Calculated properties

Crystal  Symmetry  System  Method  Remark  Result  measured
Sn₃Ge₃N₈  C2  uniaxial strain ε = +0.5% along [100]  r2SCAN  -  a-axis lattice constant 10.07 Å; unit-cell parameter b 7.169 Å; lattice parameter c 7.025 Å; density 6.225 g/cm3; mean nearest-neighbor separation 1.888 Å; shortest Sn–neighbor distance in the first coordination shell 2.016 Å  -
indium gallium aluminum nitride (InGa₂Al₃N₆)  P3m1  under uniaxial strain of -3% in the [0001] direction, other dimensions fixed  PET-OMat-S (machine-learned potential)  -  total energy per atom referenced to zero strain 11.53 meV per atom; longitudinal stress in uniaxial tension (+) or compression (−) -10.39 GPa  -
SrHfS3  P3m1  -  PBE  -  formation energy per atom -1.6 eV atom⁻¹  -
SrZrNi₂Ga₂ intermetallic  Imm2  at p = 0.5 GPa  PBE  -  V/N 19 Å3/atom  -
RuSi2  Fm-3m  -  rVV10  -  theoretical band gap 0.0 eV  -
Na2MgSe2  Ibam  +2.4% uniaxial strain along [001]  PET-OMat-S (machine-learned potential)  -  V/N 27 Å3/atom  -
C15 Co₂Zr  -  AFM, alternating (001) planes  rSCAN  doubtful: it includes the strain energy of another functional's geometry  energy difference ΔE relative to the calculation started from ferromagnetic (FM) order 91.90 meV per Co atom  -
beryllium chromium oxide (Be₂CrO₄)  Pbam  -  r2SCAN  -  magnetization M 0.0 μB/atom  -
molybdenum zirconium vanadium silicide (MoZrV₂Si₄)  Pmm2  -  r2SCAN  -  formation energy per atom -0.2 eV atom⁻¹  -
hafnium zirconium molybdenum nitride (Hf₂ZrMoN₄)  P3m1  uniaxial strain ε = +1.6% along [112̄0]  PBEsol  -  a-axis lattice constant 3.049 Å; lattice parameter c 11.30 Å; density 10.86 g/cm3; mean nearest-neighbor separation 2.235 Å; shortest N–neighbor distance in the first coordination shell 2.204 Å; longest N bond length in the first coordination shell 2.341 Å  -
InSc2N3  I4/mmm  -  PBE  -  density 5.657 g/cm3; mean nearest-neighbor separation 2.238 Å; a-axis lattice constant 3.236 Å; lattice parameter c 13.83 Å; average distance from the In site to its 6 nearest neighbors 2.318 Å  -
aluminium tantalate  P4̄m2  at p = 16 GPa  PBE  -  volumetric strain -7.153 %  -
21R-silicon carbide  -  (0001) plane strained biaxially by -2%  PBEsol  -  a-axis lattice constant 3.019 Å; lattice parameter c 53.13 Å; density 3.334 g/cm3; mean nearest-neighbor separation 1.859 Å; shortest Si–neighbor distance in the first coordination shell 1.858 Å; longest Si bond length in the first coordination shell 1.888 Å  unstrained SiC (21R, R3m): a = 3.073, c = 52.78 Å (300 K); unstrained SiC (alpha, wurtzite, P63mc): density = 3.21 g/cm³ (300 K)
aluminum nitride  -  -  HSE06  -  theoretical band gap 5.4 eV  band gap = 6.2 eV (adamantine, 300 K)
B2 nickel monoaluminide  Pm3̄m  -  PBE  -  V/N 12 Å3/atom  volume = 11.96 Å³/atom (diffraction)
NiRu intermetallic  R3̄m  -  PET-OMat-S (machine-learned potential)  -  formation energy per atom 0.1 eV atom⁻¹  -
LaSe  Fm-3m  on the lattice of LaTe  MS2  without LO-TO splitting  top zone-centre optical mode 126 cm-1  -
wurtzite InP  P63mc  +1.6% uniaxial strain along [1-100]  GFN1-xTB (tight binding)  -  V/N 27 Å3/atom  unstrained InP (F-43m): volume = 25.27 Å³/atom (diffraction)
Ga₃SbN₄  P3m1  -  PBEsol  -  theoretical band gap 0.0 eV  -
cesium gadolinium silver chloride (Cs₂GdAgCl₆)  Fm3̄m  -  PBE+U  -  a-axis lattice constant 10.91 Å  a = 10.758 Å (elpasolite (cubic K2NaAlF6 type), powder X-ray diffraction)
gamma-CuTi  -  at p = 8 GPa  EAM (force field)  -  V/N 14 Å3/atom  CuTi (P4/nmm) at ambient pressure: volume = 14.22 Å³/atom (diffraction)
yttrium manganese niobium oxide (YMnNbO₆)  P312  -  r2SCAN  -  maximum atom-resolved spin moment 2.850 μ_B  -
HgSn₂SeTe₂  P3̄m1  (0001) plane strained biaxially by -1%  PBE  -  theoretical band gap 0.0 eV  -
bcc potassium metal  -  at p = 3 GPa  AM05  -  V/N 48 Å3/atom  K (Im-3m) at ambient pressure: volume = 72.23 Å³/atom (78 K, diffraction)